Calculated properties

vdW-DF-C09 run on cubic GaAs (remark: without LO-TO splitting) finished: highest zone-center phonon frequency = 266 cm⁻¹ [lab value: highest zone-centre phonon 269 cm⁻¹ (far-infrared ellipsometry)]
WC run on NiCu2Al (F-43m) (remark: without LO-TO splitting) finished: highest zone-center phonon frequency = 330 cm⁻¹
MACE-MPA-0+D3(BJ) (machine-learned potential) run on Bi2S2Te (I4_1md) (remark: without LO-TO splitting) finished: highest zone-center phonon frequency = 307 cm⁻¹
MACE-MPA-0 (machine-learned potential) run on CuPt-ordered InP0.5As0.5 (R3m), -1% biaxial strain in the (0001) plane (remark: without LO-TO splitting) finished: highest zone-center phonon frequency = 293 cm⁻¹
PBE run on ordered Sc0.5In0.5N (R-3m), at 2 GPa (remark: without LO-TO splitting) finished: highest zone-center phonon frequency = 572 cm⁻¹
LDA run on ordered AlSe0.5S0.5, nanosheet (remark: without LO-TO splitting) finished: highest zone-center phonon frequency = 485 cm⁻¹
PBE run on ordered Ba0.5Sr0.5TiO3 (P4mm) (remark: without LO-TO splitting) finished: highest zone-center phonon frequency = 767 cm⁻¹
r2SCAN run on Ruddlesden-Popper Sr2TiO4 (I4/mmm), +0.75% biaxial strain in the (100) plane (remark: without LO-TO splitting) finished: highest zone-center phonon frequency = 552 cm⁻¹ [lab value: unstrained Sr2TiO4 (I4/mmm): highest zone-centre phonon 578 cm⁻¹ (powder, Raman)]
PET-MAD-S 1.6 (machine-learned potential) run on TiO2 (P42/nmc), at 8 GPa (remark: without LO-TO splitting) finished: highest zone-center phonon frequency = 708 cm⁻¹ [lab value: TiO2 (P42/mnm) at ambient pressure: highest zone-centre phonon 828 cm⁻¹ (300 K, polarised Raman)]
MACE-MPA-0 (machine-learned potential) run on ordered Sn0.5Si1.5GeC (Cm) (remark: without LO-TO splitting) finished: highest zone-center phonon frequency = 626 cm⁻¹
PET-OMat-S (machine-learned potential) run on W4CoAg (R-3m) (remark: without LO-TO splitting) finished: highest zone-center phonon frequency = 279 cm⁻¹
PET-OMAD-S (machine-learned potential) run on WHfCSi (R3m) (remark: doubtful: it relaxed to a cell whose proportions differ from the given one's by over 8%; without LO-TO splitting) finished: highest zone-center phonon frequency = 655 cm⁻¹
PET-OMat-S+D3(BJ) (machine-learned potential) run on GaTe, nanosheet, +0.8% biaxial strain in its plane (remark: without LO-TO splitting) finished: highest zone-center phonon frequency = 277 cm⁻¹
PET-MAD-S 1.6 (machine-learned potential) run on ScBN2 (R3m) (remark: without LO-TO splitting) finished: highest zone-center phonon frequency = 1029 cm⁻¹
MACE-MPA-0 (machine-learned potential) run on Mn3CoO4 (R-3m) (remark: without LO-TO splitting) finished: highest zone-center phonon frequency = 459 cm⁻¹
PBEsol run on ordered PbSe0.5Te0.5 (R-3m), +2% biaxial strain in the (0001) plane, other dimensions held (remark: without LO-TO splitting) finished: highest zone-center phonon frequency = 116 cm⁻¹
WC run on MgSnN2 (P3m1), -3% biaxial strain in the (0001) plane (remark: without LO-TO splitting) finished: highest zone-center phonon frequency = 673 cm⁻¹
SevenNet-l3i5+D3(BJ) (machine-learned potential) run on ZrSi5N8 (R-3m) (remark: without LO-TO splitting) finished: highest zone-center phonon frequency = 932 cm⁻¹
PET-OMat-S (machine-learned potential) run on Ta3VO10 (Amm2) (remark: without LO-TO splitting) finished: highest zone-center phonon frequency = 994 cm⁻¹
PET-OMat-S (machine-learned potential) run on Cs2HfVBr6 (P-3m1) (remark: without LO-TO splitting) finished: highest zone-center phonon frequency = 198 cm⁻¹
PET-OMAD-S (machine-learned potential) run on ordered Hf0.5Ti0.5B (R-3m) (remark: without LO-TO splitting) finished: highest zone-center phonon frequency = 525 cm⁻¹
PBE run on HfWVC3 (P-3m1), at 10 GPa (remark: without LO-TO splitting) finished: highest zone-center phonon frequency = 717 cm⁻¹
r2SCAN run on alpha-Ti (P63/mmc), +1.5% biaxial strain in the (0001) plane (remark: without LO-TO splitting) finished: highest zone-center phonon frequency = 183 cm⁻¹
PBE run on Pb2ZrSnO6 (P4/mmm) (remark: without LO-TO splitting) finished: highest zone-center phonon frequency = 705 cm⁻¹
PET-OMat-S (machine-learned potential) run on TlYS2 (R-3m) (remark: without LO-TO splitting) finished: highest zone-center phonon frequency = 258 cm⁻¹
PBEsol run on rutile RuO2, at 9 GPa (remark: without LO-TO splitting) finished: highest zone-center phonon frequency = 761 cm⁻¹ [lab value: RuO2 (rutile, P42/mnm) at ambient pressure: highest zone-centre phonon 716 cm⁻¹ (single crystal, B2g, highest of Raman-active modes only, Raman scattering)]
PET-MAD-S 1.6+D3(BJ) (machine-learned potential) run on InBNP (P3m1) (remark: without LO-TO splitting) finished: highest zone-center phonon frequency = 898 cm⁻¹
PET-OMAD-S (machine-learned potential) run on MgCdHgTe3 (P3m1) (remark: without LO-TO splitting) finished: highest zone-center phonon frequency = 246 cm⁻¹
r2SCAN run on ordered Cd0.5Hg0.5S0.5Se0.5 (R3m), -1% uniaxial strain along [0001] (remark: without LO-TO splitting) finished: highest zone-center phonon frequency = 259 cm⁻¹
PET-OMat-S (machine-learned potential) run on RuNiSi2 (P2_1), +0.8% biaxial strain in the (100) plane (remark: without LO-TO splitting) finished: highest zone-center phonon frequency = 427 cm⁻¹
MACE-MPA-0 (machine-learned potential) run on GeSn2N4 (P2_1/m) (remark: without LO-TO splitting) finished: highest zone-center phonon frequency = 747 cm⁻¹
PBE+D3 run on Se (P3_121), at 1.5 GPa (remark: without LO-TO splitting) finished: highest zone-center phonon frequency = 203 cm⁻¹ [lab value: Se (trigonal, P3121) at ambient pressure: highest zone-centre phonon 233 cm⁻¹ (vibrational spectroscopy)]